First-principles data

| formula | space group | measured | functional | V/N [Å³ per atom] |
|---|---|---|---|---|
| rock-salt PbTe | Fm-3m | volume = 33.36 Å³/atom (120 K, diffraction) | SevenNet-0 (machine-learned potential) | 35.4 |
| ordered Ta<sub>0.5</sub>Nb<sub>0.5</sub>N | C2, No. 5 | - | PET-OMat-S (machine-learned potential) | 11.7 |
| Ta2NbTe6 | C2/m | - | MACE-MPA-0 (machine-learned potential) | 27.3 |
| diamond (carbon) | - | volume = 5.67 Å³/atom (diffraction) | PBEsol | 5.6 |
| CuAu-I Ga<sub>0.5</sub>Al<sub>0.5</sub>As | - | - | GFN1-xTB (tight binding) | 22.8 |
| YScGa<sub>2</sub>N<sub>4</sub> | C2/m, No. 12 | - | PBEsol | 11.0 |
| MgSn<sub>3</sub>Ge<sub>2</sub>Si<sub>2</sub>N<sub>8</sub> | P1, No. 1 | - | SevenNet-0 (machine-learned potential) | 13.4 |
| gold | Im-3m, No. 229 | Au (Fm-3m): volume = 16.88 Å³/atom (293 K, diffraction) | PET-OMat-S (machine-learned potential) | 18.0 |
| B2 YCu | - | - | r2SCAN | 20.8 |
| InGa<sub>2</sub>Al<sub>2</sub>As<sub>5</sub> | Cm, No. 8 | - | PET-MAD-S 1.6+D3(BJ) (machine-learned potential) | 23.5 |
| antimony sulfide | R-3m, No. 166 | Sb2S3 (Pnma): volume = 24.25 Å³/atom (diffraction) | PBE+D3 | 24.6 |
| Ni<sub>3</sub>ZnPt<sub>2</sub> | C2/m, No. 12 | - | PBE | 13.0 |
| potassium chloride | Pm-3m, No. 221 | KCl (Fm-3m): volume = 31.15 Å³/atom (diffraction) | LDA | 24.1 |
| Co<sub>8</sub>IrAg<sub>2</sub>Cu | Pm, No. 6 | - | PBEsol | 11.9 |
| Li4SrN2 | I41/amd | - | PBEsol | 13.6 |
| YScN<sub>2</sub> | P4/mmm, No. 123 | - | MACE-MPA-0 (machine-learned potential) | 13.3 |
| Ta<sub>3</sub>Mo<sub>2</sub> | Fmmm, No. 69 | - | EAM (force field) | 16.9 |
| iron | Fm-3m, No. 225 | Fe (Im-3m): volume = 11.70 Å³/atom (8 K, diffraction) | MEAM (force field) | 11.3 |
| Ir<sub>2</sub>PtCoSi<sub>4</sub> | Pm, No. 6 | - | SevenNet-l3i5 (machine-learned potential) | 14.1 |
| YAgTe2 | P-421m | - | MACE-MPA-0 (machine-learned potential) | 29.9 |
| TaNbW<sub>2</sub>Se<sub>8</sub> | Pmm2, No. 25 | - | PBE+D3(BJ) | 20.5 |
| ordered Ta<sub>0.25</sub>Nb<sub>0.75</sub>P | C2, No. 5 | - | PET-MAD-S 1.6+D3(BJ) (machine-learned potential) | 15.6 |
| SnSi | I-4m2 | - | MACE-MPA-0 (machine-learned potential) | 21.7 |
| KAgGeO<sub>3</sub> | C2/c, No. 15 | - | SevenNet-l3i5 (machine-learned potential) | 16.9 |
| L10 AgPd | P4/mmm | - | EAM (force field) | 15.7 |
| VMoN2 | P63/mmc | - | r2SCAN | 9.3 |
| Pd2BC2 | I4/mmm | - | PET-OMat-S (machine-learned potential) | 11.3 |
| Ca<sub>2</sub>TiGeO<sub>6</sub> | P4/mmm, No. 123 | - | PBEsol | 10.9 |
| ordered GaAs<sub>0.5</sub>Sb<sub>0.5</sub> | Cm, No. 8 | - | r2SCAN | 25.8 |
| hafnium tetrachloride | P2/c, No. 13 | volume = 27.35 Å³/atom (diffraction) | PET-OMat-S+D3(BJ) (machine-learned potential) | 27.4 |
| CoNiCu2 | Pmm2 | - | r2SCAN | 11.1 |
| SnGe<sub>2</sub>Si<sub>11</sub>C<sub>2</sub> | Cm, No. 8 | - | PBE | 19.0 |